First-principles data

Q: What does r2SCAN give for SeSi in P21/c, No. 14?
A: The mean atomic volume is 26 Å3/atom.

Task: estimate the r2SCAN result for ScCo2GeC in Cmcm.
Answer: mean atomic volume 12 Å3/atom

Q: What does r²SCAN+rVV10 give for CaGa4Pt in Cmcm, No. 63?
A: The mean atomic volume is 18 Å3/atom.

Q: What does r2SCAN give for Pt5InSi in P4/mmm?
A: The mean atomic volume is 16 Å3/atom.

Q: What does r²SCANh give for Bi17GaIn6O36 in P1, No. 1 (NSP calculation)?
A: The mean atomic volume is 16 Å3/atom.

Q: What does r2SCAN give for MoO6Sc3 in R-3, No. 148?
A: The mean atomic volume is 12 Å3/atom.

Q: What does HSE06 give for Ba7Cu4La16O40Pt4V in P1, No. 1?
A: The mean atomic volume is 16 Å3/atom.

Task: estimate the r2SCAN result for PbGe3S4 in Pm.
Answer: mean atomic volume 23 Å3/atom

Q: What does r2SCAN give for AgAlSi3O8 in P-1?
A: The mean atomic volume is 13 Å3/atom.

Task: estimate the r²SCAN+rVV10 result for B3 BeTe (NSP calculation).
Answer: mean atomic volume 22 Å3/atom

Task: estimate the LDA result for ZrTaN2 in P4/mmm.
Answer: mean atomic volume 11 Å3/atom

Q: What does r²SCAN+rVV10 give for GeI4 in P21/c, No. 14?
A: The mean atomic volume is 42 Å3/atom.
Experimentally, GeI4 (Pa-3) has a volume of 42.02 Å³/atom (diffraction).

Q: What does PBEsol give for C5Hf4Nb in R-3m, No. 166?
A: The mean atomic volume is 12 Å3/atom.

Q: What does r²SCAN+rVV10 give for MnNdSi2 in Cmcm, No. 63?
A: The mean atomic volume is 18 Å3/atom.

Task: estimate the r2SCAN result for Al3BaN20OSi9Sm5 in P1, No. 1.
Answer: mean atomic volume 12 Å3/atom

Q: What does r2SCAN give for PtSiTh in I41md, No. 109?
A: The mean atomic volume is 21 Å3/atom.

Q: What does r2SCAN give for YPd2Ga in Pnma?
A: The mean atomic volume is 18 Å3/atom.

Q: What does r²SCAN+rVV10 give for Ag8Au3 in C2/m?
A: The mean atomic volume is 17 Å3/atom.

Task: estimate the r2SCAN result for BCa3N3 in P4/mmm, No. 123.
Answer: mean atomic volume 15 Å3/atom
In the lab, it shows a volume of 14.78 Å³/atom (diffraction).

Q: What does r2SCAN give for Pd4Cu3Si in I4/mmm?
A: The mean atomic volume is 13 Å3/atom.

Q: What does r2SCAN give for stannite-type Cu2HgSnTe4?
A: The mean atomic volume is 30 Å3/atom.

Task: estimate the r²SCAN+rVV10 result for CuOZr3 in Cmcm, No. 63.
Answer: mean atomic volume 16 Å3/atom

Q: What does r2SCAN give for Cd15TcO8Te8 in C2?
A: The mean atomic volume is 23 Å3/atom.

Q: What does r2SCAN give for LaPd4Y in F-43m, No. 216?
A: The mean atomic volume is 19 Å3/atom.